Calculated properties

trigonal Pt7Pd2 (#162) / r2SCAN / volume: 15.2 Å³ per atom
monoclinic GaCu2Se2S (#9) / r2SCAN / volume: 20.2 Å³ per atom
RbTlPuF6 (P-31c) / r2SCAN / volume: 20.8 Å³ per atom
orthorhombic Au2Sr6P (#58) / r2SCAN / volume: 41.4 Å³ per atom
hexagonal TaAgS2 (#194) / r2SCAN / volume: 18.9 Å³ per atom
orthorhombic Pt2RuMg8 (#71) / r2SCAN / volume: 17.8 Å³ per atom
orthorhombic Au14AgPt (#38) / r2SCAN / volume: 17.4 Å³ per atom
monoclinic K2RbGeSe3 (#12) / r2SCAN+rVV10 / volume: 32.0 Å³ per atom
rhombohedral Ag3Fr3As2 (#166) / r2SCAN+rVV10 / volume: 33.6 Å³ per atom
monoclinic Bi2Ir2TiZr (#6) / r2SCAN / volume: 21.4 Å³ per atom
monoclinic Ir4Si5 (#11) / r2SCAN / volume: 14.5 Å³ per atom
monoclinic ReSm3O8 (#14) / r2SCAN / volume: 12.8 Å³ per atom; vs experiment: volume = 12.89 Å³/atom (diffraction)
tetragonal Ru2DyGe2 (#139) / r2SCAN / volume: 17.6 Å³ per atom
scheelite-type NbDyO4 / r2SCAN / volume: 12.3 Å³ per atom
rhombohedral FeMn3Li4O8 (#166) / r2SCAN+U / volume: 9.1 Å³ per atom
orthorhombic CH7ClCuN2O6 (#62) / r2SCAN+U+rVV10 / volume: 9.5 Å³ per atom; vs experiment: volume = 10.00 Å³/atom (150 K, diffraction)
trigonal FeMn13Si2O22 (#164) / r2SCAN+U / volume: 11.2 Å³ per atom
hexagonal CdRbP (#194) / r2SCAN+rVV10 / volume: 29.4 Å³ per atom
Rb2CuCl4 (Cmce) / r2SCAN+U+rVV10 / volume: 27.7 Å³ per atom; vs experiment: volume = 28.70 Å³/atom (diffraction)
Sr2PdAu4Sn3 (P-4m2) / r2SCAN / volume: 24.0 Å³ per atom
hexagonal PdScGe (#187) / r2SCAN / volume: 17.3 Å³ per atom
tetragonal ZnAg4Mg5 (#123) / r2SCAN / volume: 17.9 Å³ per atom
La2PdPt3Sn4 (P-4m2) / r2SCAN / volume: 22.7 Å³ per atom
rhombohedral NpLaLi2O6 (#148) / r2SCAN / volume: 13.5 Å³ per atom